Computed values

* cesium manganese bromide in P63/mmc: r²SCAN+rVV10 computed least direct gap 3.23 eV
* Cs2OsO2Cl4 in C2/m: PBE computed least direct gap 1.70 eV
* NaFeSe2 in Pna21: r2SCAN computed least direct gap 1.15 eV
* Ba2SrWO6 in R-3: r2SCAN computed least direct gap 3.46 eV
* RbCuZrSe3 in Cmcm: HSE06 computed least direct gap 1.02 eV; vs experiment: band gap = 0.95 eV (diffuse reflectance)
* Sr2CoTaO6 in Fm-3m: HSE06 computed least direct gap 3.99 eV
* Li5ON in P3m1: HSE06 computed least direct gap 2.99 eV
* rock salt cobalt(II) oxide in Fm-3m: HSE06 computed least direct gap 4.22 eV
* LiPF6 in P312: HSE06 computed least direct gap 10.77 eV
* NiCrF6 in Pn-3: HSE06 computed least direct gap 3.03 eV, density 3.62 g/cm³
* manganese dioxide in I4/m: r²SCANh computed least direct gap 2.77 eV, density 4.35 g/cm³; vs experiment: density = 4230 kg/m³ (cryptomelane, α); MnO2 (P42/mnm): band gap = 0.26 eV (powder)
* YNbO4 in P2/c: HSE06 computed least direct gap 5.33 eV; vs experiment: YNbO4 (C2/c): optical gap = 4.3 eV (luminescence excitation spectrum)
* (NS2Cl4)2(SO4) in C2: r²SCAN+D4 computed least direct gap 2.47 eV
* Ba3Pb4Te7 in R3: HSE06 computed least direct gap 2.32 eV
* Li5V4O9 in Cm: r²SCAN+U computed least direct gap 1.02 eV
* KMnO2 in Pmmn: r²SCANh computed least direct gap 3.48 eV, density 4.01 g/cm³
* Cs2Be2O3 in I213: HSE06 computed least direct gap 4.48 eV, density 4.23 g/cm³, energy above competing phases 95 meV/atom
* CsF3 in R-3m: PBE0 computed least direct gap 5.24 eV, density 3.85 g/cm³
* CsNbOBr4 in C2: HSE06 computed least direct gap 2.88 eV
* La2CrO2Br4 in P-1: r²SCAN+U computed least direct gap 1.86 eV
* RbBa2F5 in R3m: HSE06 computed least direct gap 7.97 eV, density 4.42 g/cm³, energy above competing phases 51 meV/atom
* K3Mg4Se4Br3 in Amm2: r²SCANh computed least direct gap 4.03 eV, density 3.05 g/cm³
* calcium heptafluorotantalate in Imma: HSE06 computed least direct gap 7.04 eV, density 2.90 g/cm³
* LiCrSe2 in R-3m: r2SCAN computed least direct gap 1.61 eV
* VIBr in Pnma: HSE06 computed least direct gap 3.43 eV
* Na3(BF4)I2 in Cmc21: PBE computed least direct gap 4.13 eV
* MgSeO3 in Pnma: r2SCAN computed least direct gap 4.97 eV
* sodium disilicate in Ccc2: HSE06 computed least direct gap 6.33 eV
* RbAu2Br7 in P1: r²SCAN+rVV10 computed least direct gap 0.93 eV
* Si2B2O7 in P-31m: r2SCAN computed least direct gap 7.99 eV
* Bi4Th3O8S4 in I4/mmm: HSE06 computed least direct gap 1.30 eV
* Li2GeAs2 in C2/c: HSE06 computed least direct gap 1.42 eV